Crystal & Symmetry & System & Method & Remark & Result & expt. \\
\hline
Cd$_{14}$GeTe$_{16}$(110) slab & #111 & - & r²SCAN+rVV10 & - & specific surface energy 0.4 J/m² & - \\
CdSnO$_{3}$ & #62 & - & G0W0 with spin-orbit coupling & - & calculated electronic band gap 2.8 eV & band gap = 3.0 eV (powder) \\
Nb$_{4}$W$_{4}$CuHg(001) slab & #12 & - & r²SCAN & - & specific surface energy 0.3 J/m² & - \\
Ti$_{4}$AlSn$_{2}$N$_{2}$ & #187 & - & r²SCAN, for its lowest face & - & E$_{surf}$ 0.31 J/m²; work function 4.86 eV & - \\
Zr4O6(OH)4·H2O & C2/c & - & DD-r²SCANH with spin-orbit coupling & - & calculated electronic band gap 6.8 eV & - \\
HfZrBeGe$_{3}$Se & #129 & - & r²SCAN & - & net magnetization 0.0 μB/atom & - \\
Hf$_{3}$BN & #11 & - & r²SCAN & - & net magnetization 0.0 μB/atom & - \\
K$_{3}$SbO$_{4}$ & #13 & - & r²SCAN+rVV10 & - & enthalpy of formation -1.8 eV atom⁻¹ & - \\
CuGaAl$_{2}$Si$_{2}$O$_{10}$ & #29 & - & r²SCAN & - & enthalpy of formation -2.5 eV atom⁻¹ & - \\
Ca$_{15}$Sn$_{16}$OsO$_{48}$ & #146 & - & B3LYP & - & mean atomic volume 14 Å³ per atom & - \\
Ti$_{3}$N$_{4}$ & #221 & - & r²SCAN+rVV10 & - & site magnetic moment (max.) 0.28 μ_B; J$_{s}$ 0.12 T; unsigned degree of spin polarisation at E$_{F}$ 58 %; energetic preference for ferromagnetism over the lowest-lying alternative ordering 15 meV per magnetic atom & - \\
SrY2Ge4O12 & P4/nbm & - & r²SCAN & - & elastic shear modulus 55 GPa; Young's modulus 142 GPa & - \\
Zr4CuAl7 & R-3m & (0001) surface & r²SCAN & - & specific surface energy 1.8 J/m² & - \\
PdCrO4 & Cmmm & - & r²SCAN & - & net magnetization 0.0 μB/atom & - \\
Li$_{3}$AlP$_{2}$ & #64 & - & DD-RSH-CAM & - & calculated electronic band gap 2.5 eV & band gap = 2.75 eV (orthorhombic, approximate value) \\
BaBeO$_{2}$ & #122 & - & r²SCAN & - & incompressibility 124 GPa & - \\
PrCu16Zn7AlGe7S32 & #8 & - & B3LYP & - & enthalpy of formation -0.7 eV atom⁻¹ & - \\
CoMnS$_{2}$ & #122 & - & r²SCAN & - & mean atomic volume 19 Å³ per atom & - \\
KBa2PCl2 & P63/mmc & (0001) surface & band alignment in G0W0 (on r²SCAN's bands) & - & IP (G0W0) 1.91 eV; G0W0 electron affinity of the most stable surface -0.71 eV & - \\
TeS & #154 & - & HSE06+D3 & - & mean atomic volume 26 Å³ per atom & - \\
CaBi$_{2}$O$_{6}$ & #162 & - & r²SCAN & - & electron density-of-states effective mass 0.38 m_e; DOS effective mass m$_{d}$* for holes 9.26 m_e; minimum energy separation to the next conduction band for states near the CBM 2.21 eV; lightest principal electron mass 0.37 m_e; effective electron mass m$_{n}$* in the direction of largest mass 0.47 m_e; energy separation between the CBM and the opposite-spin conduction band edge 0.00 eV & - \\
La$_{5}$Se$_{2}$S$_{5}$(001) slab & #12 & - & r²SCAN & - & adsorption energy of intact NH$_{3}$ (r²SCAN) -0.99 eV & - \\
La$_{2}$SiSb & #63 & - & r²SCAN & - & mass per unit volume 5.68 g/cm3; decomposition energy (negative if stable) 101 meV/atom; crystal binding energy relative to isolated atoms 4.84 eV atom⁻¹; total density of states (TDOS) at E$_{F}$ 0.60 per eV per atom & - \\
PdTa$_{12}$Mo$_{11}$O$_{48}$ & #69 & - & r²SCAN+U & - & enthalpy of formation -2.6 eV atom⁻¹ & - \\
Zn$_{4}$In$_{2}$O$_{7}$ & #194 & - & r²SCAN & - & elastic shear modulus 48 GPa; Young's modulus 130 GPa & - \\
ZnAlMoO$_{4}$ & #115 & - & r²SCAN & - & mean atomic volume 10 Å³ per atom & - \\
KNaNb$_{2}$Te$_{4}$ & #58 & - & r²SCAN+rVV10 & - & elastic shear modulus 32 GPa; Young's modulus 79 GPa & - \\
Sr$_{3}$SbBr$_{3}$ & #51 & - & HSE & - & calculated electronic band gap 2.0 eV & - \\
rutile MgF2 & P42/mnm & (210) surface & r²SCAN & - & specific surface energy 0.9 J/m² & - \\
V$_{4}$S$_{7}$ & #12 & - & r²SCAN+rVV10 & the magnetic order is undecided & site magnetic moment (max.) 1.77 μ_B; J$_{s}$ 0.40 T; unsigned degree of spin polarisation at E$_{F}$ 93 %; energetic preference for ferromagnetism over the lowest-lying alternative ordering 0.0 meV per magnetic atom & - \\
Tl$_{2}$Cd$_{27}$Be$_{6}$S$_{35}$ & #1 & - & r²SCANh & - & mass per unit volume 4.72 g/cm3 & - \\
MgAl$_{2}$Te$_{4}$ & #164 & - & r²SCAN & - & elastic shear modulus 13 GPa; Young's modulus 32 GPa & - \\